With r2SCAN meta-GGA, we obtain for FeMnTiGe (space group F-43m) a volume of 13.7 Å³ per atom. With r2SCAN+U, we obtain for U3YBa4O12 (space group C2/m) a volume of 17.1 Å³ per atom. Calculations on Sn4PtNi3La2 (space group P-4m2) with r2SCAN meta-GGA yield a volume of 20.9 Å³ per atom. With r2SCAN meta-GGA, we obtain for Ca2YZn2 (space group P4/mbm) a volume of 27.3 Å³ per atom. With r2SCAN+rVV10, we obtain for BiGaBa2Sb (space group Pmmn) a volume of 37.8 Å³ per atom. Calculations on InIrMg2 (space group I-4m2) with r2SCAN meta-GGA yield a volume of 17.4 Å³ per atom. With r2SCAN+U, we obtain for AgPu(PO4)2 (space group P-1) a volume of 14.7 Å³ per atom. Calculations on Ga3RhNi12 (space group P4/mmm) with r2SCAN meta-GGA yield a volume of 11.2 Å³ per atom. Calculations on HfMoN (space group P4/nmm) with r2SCAN meta-GGA yield a volume of 13.1 Å³ per atom. Calculations on Nb2CrIr9 (space group P4/mmm) with r2SCAN meta-GGA yield a volume of 14.5 Å³ per atom. Calculations on Nd3SbO7 (space group Cmcm) with r2SCAN meta-GGA yield a volume of 14.4 Å³ per atom. With r2SCAN+rVV10, we obtain for U2TlSe6 (space group Immm) a volume of 27.1 Å³ per atom. Experiment gives U2TlSe6 (Immm) a volume of 26.97 Å³/atom (100 K, diffraction). Calculations on ScCaSe2 (space group R-3m) with r2SCAN meta-GGA yield a volume of 22.8 Å³ per atom. With r2SCAN+rVV10, we obtain for MgN2Cl2 (space group C2/m) a volume of 21.1 Å³ per atom. Calculations on C27H26O5S (space group P1) with r2SCAN+rVV10 yield a volume of 9.2 Å³ per atom. Calculations on ZnAuPtPd (space group P4mm) with r2SCAN meta-GGA yield a volume of 15.1 Å³ per atom. Calculations on Ga2In6Ca (space group C2/m) with r2SCAN meta-GGA yield a volume of 24.8 Å³ per atom. With r2SCAN+rVV10, we obtain for BiRb2Cs4Sb (space group P-6m2) a volume of 52.7 Å³ per atom. With r2SCAN+rVV10, we obtain for CrRb3S3 (space group P-1) a volume of 29.8 Å³ per atom. Calculations on Rh4Y4Ge3 (space group C2/c) with r2SCAN meta-GGA yield a volume of 19.3 Å³ per atom. Calculations on C12H11BrN2O2S (space group P-1) with r2SCAN+rVV10 yield a volume of 10.6 Å³ per atom. Calculations on Zn3RuBa (space group Imma) with r2SCAN meta-GGA yield a volume of 22.2 Å³ per atom. With r2SCAN meta-GGA, we obtain for AgCu4Pd (space group Cmmm) a volume of 13.0 Å³ per atom. Calculations on Cu3Au4Al2 (space group C2/m) with r2SCAN meta-GGA yield a volume of 14.9 Å³ per atom. Calculations on VIn2Br4 (space group Pbam) with r2SCAN+U+rVV10 yield a volume of 29.7 Å³ per atom. Calculations on Al2Ag (space group Pmmn) with r2SCAN meta-GGA yield a volume of 16.3 Å³ per atom. With r2SCAN meta-GGA, we obtain for NiSrN3 (space group C2/m) a volume of 16.9 Å³ per atom. With r2SCAN+rVV10, we obtain for ErNd2Cs3Se6 (space group C2/m) a volume of 33.2 Å³ per atom. Calculations on Cu14AuGa (space group Amm2) with r2SCAN meta-GGA yield a volume of 12.1 Å³ per atom. With r2SCAN meta-GGA, we obtain for Pd2ZnIn4 (space group R-3m) a volume of 21.4 Å³ per atom. With r2SCAN meta-GGA, we obtain for Co3NiB4 (space group Pm) a volume of 7.7 Å³ per atom. With r2SCAN meta-GGA, we obtain for ZnRh5Sc2Si2 (space group P4/mbm) a volume of 14.9 Å³ per atom.